First-principles data

1. MoNi$_2$Ga intermetallic (P4/mmm): WC (remark: doubtful) mean Fermi velocity 3.392 10⁵ m/s
2. TaNb3C2As2 (P3m1): PET-OMat-S (machine-learned potential) lowest optical phonon at the zone centre (negative if imaginary) 94.18 cm⁻¹
3. LiAgS (F-43m): DFT-HSE06 volume 18 Å³ per atom
4. SrPbLaTaO6 (Cm): DFT-HSE06 density 7.694 g/cm³, mean distance to the nearest neighbour 2.129 Å, lattice constant a 10.10 Å, lattice constant b 5.940 Å, lattice constant c 6.137 Å, β of the conventional cell 123.6 °
5. Mg$_3$Y intermetallic (Pm$\bar{3}$m): HSE12 lowest optical phonon at the zone centre (negative if imaginary) 159.7 cm⁻¹
6. Cu3Au-type InNi$_3$: DFT-r2SCAN lattice constant a 3.698 Å, density 9.550 g/cm³, mean distance to the nearest neighbour 2.615 Å, mean distance from In to its 12 nearest neighbours 2.615 Å; vs experiment: a = 3.75 Å (powder)
7. Al$_2$InP$_2$Sb (Cm): DFT-PBEsol transverse speed of sound in a polycrystal 2.968 km/s, elastic Debye temperature 338.4 K
8. AsBiS (C2/m), at 1 GPa: r2SCAN+D3(BJ) lowest optical phonon at the zone centre (negative if imaginary) -46.67 cm⁻¹
9. CaAgIn$_2$ intermetallic (R3m): r2SCAN+SOC formation energy -0.3 eV per atom
10. Cl$_6$CsGeSb (P312): DFT-PBEsol volume 35 Å³ per atom
11. AsLa$_4$P$_3$Zn$_4$ (Imm2): DFT-r2SCAN density 6.393 g/cm³, mean distance to the nearest neighbour 2.637 Å, lattice constant a 4.098 Å, lattice constant b 17.60 Å, lattice constant c 7.096 Å, mean distance from As to its 3 nearest neighbours 2.407 Å
12. vanadium boride (V$_3$B$_4$) (Immm), uniaxially strained by -2% along [100]: DFT-r2SCAN volume 8 Å³ per atom; vs experiment: unstrained V3B4 (Immm): volume 8.62 Å³/atom (295 K, diffraction)
13. Sc$_2$RuNi intermetallic (Fm$\bar{3}$m): DFT (LDA) (remark: without LO-TO splitting) highest zone-center phonon 277 cm⁻¹
14. Co2FePb (Fm-3m): DFT-r2SCAN volume 14 Å³ per atom
15. InGaZnO4 (R3m): PET-MAD-S 1.6 (machine-learned potential) (remark: without LO-TO splitting) highest zone-center phonon 645 cm⁻¹
16. CaAg2 (Imma): DFT-PBEsol volume 22 Å³ per atom; vs experiment: volume 23.05 Å³/atom (diffraction)
17. magnesium zinc telluride (MgZnTe$_2$) (R3m): revM06 computed band gap 3.8 eV
18. Ge$_4$SiSn$_7$ (P3m1), +2.4% (0001) biaxial strain: DFT-r2SCAN density of states within about 0.4 eV of the Fermi level 0.099 states/eV per atom, energy relative to the unstrained cell 11.26 meV/atom, mean in-plane stress, positive in tension 2.438 GPa
19. Rb$_2$Se$_3$Si (P$\bar{1}$): MACE-MPA-0 (machine-learned potential) (remark: doubtful) shear modulus (Hill average) 5.15 GPa, Young's modulus (Hill average) 13.79 GPa, highest zone-centre vibration of the computed cell 439.9 cm⁻¹, Poisson's ratio (Hill average) 0.338, longitudinal speed of sound in a polycrystal 2.462 km/s, transverse speed of sound in a polycrystal 1.217 km/s
20. tin oxide (SnO$_2$) (Pbca), +1.5% (001) biaxial strain: r2SCAN+rVV10 volume 11 Å³ per atom; vs experiment: unstrained SnO2 (P42/mnm): volume 11.97 Å³/atom (diffraction)
21. BaCa$_2$Nb$_2$O$_9$Sr (P$\bar{3}$m1): DFT-r2SCAN density 4.473 g/cm³, mean distance to the nearest neighbour 2.101 Å, lattice constant a 5.794 Å, lattice constant c 8.108 Å, mean distance from Ba to its 9 nearest neighbours 2.874 Å, mean distance from Ca to its 9 nearest neighbours 2.766 Å
22. NiPSi (F$\bar{4}$3m): RPA@r2SCAN formation energy 0.0 eV per atom
23. potassium sodium iodide (KNa$_4$I$_5$) (R$\bar{3}$m): rMS-RPBEl hole mass (harmonic mean over directions) 1.349 m_e
24. N2S3O2 (C2/c), at 2 GPa: r2SCAN+D3(BJ) lowest optical phonon at the zone centre (negative if imaginary) 42.14 cm⁻¹